DFT results

Q: What does rev-vdW-DF2 give for IrTe6Br3 (space group R-3c, rhombohedral) (-0.75% [0001] uniaxial strain)?
A: The mean atomic volume is 31.0 A^3/atom.

Task: estimate the BEEF-vdW result for Mn4NiC2As (space group P-6m2, hexagonal).
Answer: mean atomic volume 11.0 A^3/atom

Task: estimate the DFT (PBEsol) result for ZrTiSi (space group P4/nmm).
Answer: mean atomic volume 17.4 A^3/atom

Task: estimate the HSE06 hybrid DFT result for ordered Ge0.5Sn0.5ZrC (space group I-4m2, tetragonal).
Answer: mean atomic volume 19.2 A^3/atom

Q: What does DFT (PBEsol) give for Hf2Zr2NbN5 (space group R-3m, rhombohedral)?
A: The mean atomic volume is 11.4 A^3/atom.

Task: estimate the SOGGA result for Sc2Al3BN6 (space group R3, rhombohedral) ((0001) biaxial strain, ε = +3%).
Answer: mean atomic volume 10.7 A^3/atom

Q: What does r2SCAN meta-GGA give for MgPb3S4 (space group C2/m) (+1% biaxial strain in the (001) plane)?
A: The mean atomic volume is 24.8 A^3/atom.

Task: estimate the DFT (PBEsol) result for YGe2TaO8 (space group I-4m2, tetragonal) (+1.5% [001] uniaxial strain).
Answer: mean atomic volume 12.0 A^3/atom

Task: estimate the PET-OMAD-S+D3(BJ) (machine-learned potential) result for C16H4F6P2Se2 (space group P-1, triclinic) (at 1.5 GPa) (remark: doubtful: it relaxed to a cell whose proportions differ from the given one's by over 8%).
Answer: mean atomic volume 11.2 A^3/atom

Q: What does rVV10 give for C10H8Br2F2Sb2Pd (space group P-1, triclinic)?
A: The mean atomic volume is 13.3 A^3/atom.

Task: estimate the HSE03 result for Ba3ScPt4 (space group P4/mmm, tetragonal).
Answer: mean atomic volume 25.0 A^3/atom

Task: estimate the r2SCAN meta-GGA result for Ti2Mn2VFeAl2 (space group P-4m2, tetragonal) (remark: doubtful).
Answer: mean atomic volume 14.2 A^3/atom

Q: What does DFT (PBEsol) give for Nb2TaSiGe5 (space group C2, monoclinic)?
A: The mean atomic volume is 15.6 A^3/atom.

Q: What does r2SCAN meta-GGA give for TiMnFePt (space group Pmmm) (-2.4% uniaxial strain along [001]) (remark: doubtful)?
A: The mean atomic volume is 14.1 A^3/atom.

Task: estimate the PET-OMat-S (machine-learned potential) result for NaAlSi (space group P4/nmm, tetragonal) ((001) biaxial strain, ε = -2%).
Answer: mean atomic volume 20.4 A^3/atom
Measurements on unstrained NaAlSi (P4/nmm) find a volume of 21.03 Å³/atom (diffraction).

Task: estimate the rev-vdW-DF2 result for ordered ZrSe1.6Te0.4 (space group P3m1, trigonal) ((0001) biaxial strain, ε = -1%).
Answer: mean atomic volume 25.7 A^3/atom

Q: What does DFT (PBEsol) give for A15 Mo3Si (space group Pm-3n) (-3% biaxial strain in the (001) plane)?
A: The mean atomic volume is 13.8 A^3/atom.
When unstrained Mo3Si (Pm-3n) is measured, the volume is 14.58 Å³/atom (diffraction).

Task: estimate the AM05 result for Mg2C3 (space group Pnnm, orthorhombic) (at 12 GPa).
Answer: mean atomic volume 11.3 A^3/atom

Task: estimate the r2SCAN+D3(BJ) result for Xe (space group Im-3m, cubic) (at 0.5 GPa).
Answer: mean atomic volume 55.7 A^3/atom

Q: What does PET-OMat-S (machine-learned potential) give for La (space group Im-3m, cubic)?
A: The mean atomic volume is 38.5 A^3/atom.
Experiment gives La (Fm-3m) a volume of 37.13 Å³/atom (diffraction).

Q: What does Stillinger-Weber (force field) give for ordered Cd0.4Zn0.6S0.4Se0.6 (space group Imm2, orthorhombic)?
A: The mean atomic volume is 23.4 A^3/atom.

Task: estimate the r2SCAN meta-GGA result for CdCrRh4Ga2 (space group P4/mmm, tetragonal).
Answer: mean atomic volume 14.2 A^3/atom

Q: What does HSE06 hybrid DFT give for ordered Rb2Te0.5S0.5Se2 (space group Cm, monoclinic)?
A: The mean atomic volume is 35.9 A^3/atom.

Q: What does GFN1-xTB (tight binding) give for Pb4HgSe2Te3 (space group I4mm, tetragonal)?
A: The mean atomic volume is 28.0 A^3/atom.

Task: estimate the r2SCAN meta-GGA result for ordered Hf0.75Zr0.25O2 (space group Amm2, orthorhombic) ((001) biaxial strain, ε = +1%).
Answer: mean atomic volume 11.3 A^3/atom

Q: What does HSE06 hybrid DFT give for AuGe4BiSb4 (space group P2, monoclinic) (at 3 GPa)?
A: The mean atomic volume is 23.5 A^3/atom.

Task: estimate the DFT (PBEsol) result for YIn2AlAs4 (space group I4/mmm).
Answer: mean atomic volume 22.1 A^3/atom

Q: What does DFT (PBEsol) give for Fe5Pt6Pd (space group Cmmm) (spins ferromagnetic)?
A: The mean atomic volume is 13.7 A^3/atom.

Task: estimate the PET-OMat-S (machine-learned potential) result for VB2 (space group R-3m, rhombohedral).
Answer: mean atomic volume 8.4 A^3/atom
In the lab, VB2 (P6/mmm) shows a volume of 7.82 Å³/atom (diffraction).

Task: estimate the PET-OMat-S (machine-learned potential) result for MgSc5Ni3Au3 (space group Imm2).
Answer: mean atomic volume 17.7 A^3/atom

Task: estimate the DFT (PBEsol) result for VCoGe (space group Pnma) (+1% biaxial strain in the (100) plane).
Answer: mean atomic volume 12.6 A^3/atom

Task: estimate the EAM (force field) result for TaPt7 (space group C2/m, monoclinic).
Answer: mean atomic volume 15.4 A^3/atom